First-principles data

Within mBJ, InN2OP in Cm is found to have a direction-averaged hole mass mh (harmonic mean) of 2.946 m_e.

Neutral Sb_{i} in BGaSb2 in P-4m2 (relative to the pure elements, supercell of 32 atoms) was studied in TPSS (remark: doubtful: it includes the strain energy of another functional's geometry), where its E_form equals 2.67 eV.

The (010) surface plane of AsGaIn2Sb2 in Imm2 (t_film = 6.7 Å) was studied in PBE, where its electron affinity equals 4.41 eV.

Within HSE06, O12P3RbSn4 in F-43c is found to have a calculated band gap of 4.90 eV.

Within r2SCAN, the (10-10) surface plane of dhcp Al in P63/mmc (t_film = 9.9 Å) (remark: doubtful) is found to have an electronic density of states near the Fermi level (within about 0.2 eV) of 0.491 states/eV per atom.

Within r2SCAN, CNNbTa in Pmm2 is found to have an electronic density of states near the Fermi level (within about 0.4 eV) of 0.499 states/eV per atom.

cubic O2Sn in Pa-3 was studied in r2SCAN (remark: doubtful: it includes the strain energy of another functional's geometry), where its ΔHf equals -1.80 eV per atom. As measured, O2Sn (P42/mnm) has a formation enthalpy of -577.6 kJ/mol (298 K).

A neutral vanadium-on-Si antisite defect in Si2V in P3112 (27-atom cell, Si-rich growth conditions) was studied in r2SCAN, where its E_form equals 2.37 eV.

Within PBE, N5Sc4Y in I4/m is found to have a stiffness matrix element C44 of 150.6 GPa, a Hill-averaged Poisson ratio of 0.195, a polycrystalline P-wave velocity of 9.047 km/s, a transverse wave speed cT in a polycrystalline solid of 5.569 km/s and a Debye temperature from elastic constants of 794.6 K.

The (111) surface of PbF2 in Fm-3m (6.8 Å film) was studied in MACE-MPA-0 (machine-learned potential), where its E_surf equals 0.19 J/m².

Neutral V_{Mg} in MgO2Zn in R3m (28-atom host supercell) was studied in PBE, where its total spin magnetic moment of the cell equals 2 Bohr magnetons and its largest single-site spin moment (m_max) equals 0.374 Bohr magnetons.

Within TPSS, the (11-20) surface plane of GeSeSn2Te2 in P3m1 (t_film = 4.3 Å) is found to have an electron affinity of 3.73 eV.

Within PBEsol, GaIn2P3 in I-4m2 is found to have a cell parameter a of 4.041 Å and a c-axis lattice parameter of 17.29 Å.

Within PET-MAD-S 1.6+D3(BJ) (machine-learned potential), an isolated sheet of InSbSeTe2 in R3m (number of layers: 1) is found to have a ΔHf of -0.29 eV per atom.

Within SevenNet-l3i5 (machine-learned potential), AlO3Sc in Imma is found to have an incompressibility of 199 GPa. Measurements on AlO3Sc (orthorhombic perovskite, Pnma) find a bulk modulus of 218 GPa (298 K).

Within PBE0@PBE, MoSeTe in P63mc is found to have a calculated band gap of 1.69 eV.

Within PBEsol, GaAl5P4Sb2 in Cm is found to have a ΔHf of -0.32 eV per atom.

Neutral N_{i} in InN6Sc3Y2 in Cm (relative to the pure elements, supercell of 24 atoms) was studied in WC (remark: doubtful: it includes the strain energy of another functional's geometry), where its E_form equals 1.97 eV.

Within PBEsol, the (010) surface plane of BiGe2SbTe5 in Cm (t_film = 12.1 Å) is found to have an electron affinity of 4.10 eV.

Within PBE, the (001) surface plane of ferruccite (BF4Na) (t_film = 13.7 Å) is found to have an electron affinity of 1.30 eV.

CN4Nb3Ta2 in I4/mmm was studied in PBEsol (remark: doubtful: the k-mesh, or the interpolation on it, may be too coarse), where its electronic density of states near the Fermi level (within about 0.2 eV) equals 0.416 states/eV per atom.

Within LAK, HoN in Fm-3m (remark: not the ground state) is found to have a net spin moment of 2.00 μB per atom. Experimentally, it has a saturation moment per atom of 4.6 μB (0 K).

Within PBE, AlGa3O6 in R3 is found to have a calculated band gap of 3.00 eV. When Al0.5Ga1.5O3 (alloy, monoclinic beta, C2/m) is measured, the band gap is 5.15 eV (film, XPS energy loss onset).

ScGa3N4 in Pm-3m was studied in PBE, where its ρ equals 6.218 g/cm^3, its average distance from each atom to its closest neighbor equals 2.179 Å, its cell parameter a equals 4.359 Å, its mean separation ⟨d⟩ between scandium and its 6 closest neighbors equals 2.179 Å and its mean separation ⟨d⟩ between gallium and its 6 closest neighbors equals 2.179 Å.